crystal & symmetry & case & method & remark & result & observed \\
\hline
hexagonal VWC$_2$ & No. 187 & - & PBE & - & average volume per atom 11 Å³ per atom & - \\
tetragonal Sc$_3$InN$_4$ & No. 123 & +2% strain along the [100] axis, no transverse cell relaxation & PBEsol & - & average nearest-neighbor distance ⟨d$_{NN}$⟩ 2.231 angstrom; shortest N nearest-neighbour distance 2.195 angstrom; maximum distance from N to its first-shell neighbors 2.350 angstrom & - \\
rhombohedral Sc$_4$AlN$_5$ & No. 166 & - & PET-MAD-S 1.6 (machine-learned potential) & - & average volume per atom 11 Å³ per atom & - \\
cubic Ga$_4$C & No. 221 & - & PBE & - & mean density of states in a window of roughly ±0.2 eV centred on E$_F$ 0.446 states/eV per atom; relative energy E$_{rel}$ (reference: P$\bar{4}$3m structure) 166.2 meV atom⁻¹ & - \\
cubic K$_6$NI$_3$ & No. 225 & - & r2SCANh & - & computed E$_g$ 0.6 eV & - \\
monoclinic Ag$_2$H$_2$OSe & No. 6 & - & LDA & doubtful: it relaxed to a cell whose proportions differ from the given one's by over 8% & average volume per atom 14 Å³ per atom & - \\
trigonal WMoSSe$_3$ & No. 156 & - & r2SCAN+rVV10 & doubtful: it includes the strain energy of another functional's geometry & ΔE$_f$ -0.8 eV/atom & - \\
YNi2Si2 & I4/mmm & at 4 GPa & PBEsol & - & mean density of states in a window of roughly ±0.2 eV centred on E$_F$ 0.597 states/eV per atom & - \\
hexagonal NiAgAl$_6$ & No. 187 & - & PBE & - & mean density of states in a window of roughly ±0.2 eV centred on E$_F$ 0.507 states/eV per atom & - \\
trigonal YIn$_2$N$_3$ & No. 164 & - & PET-OMAD-S (machine-learned potential) & - & VRH shear modulus G 87.59 GPa; Hill-averaged Young's modulus 222.4 GPa; C11 303.7 GPa; C12 108.0 GPa; C13 87.38 GPa; C33 278.3 GPa & - \\
2H-elemental silicon & - & (10$\bar{1}$0) plane strained biaxially by +1% & SCC-DFTB (tight binding) & - & average volume per atom 21 Å³ per atom & unstrained Si (Fd-3m): volume 20.02 Å³/atom (diffraction) \\
monoclinic InGaAlP$_3$ & No. 8 & - & PBEsol & doubtful & electron effective mass 0.35 m₀ & - \\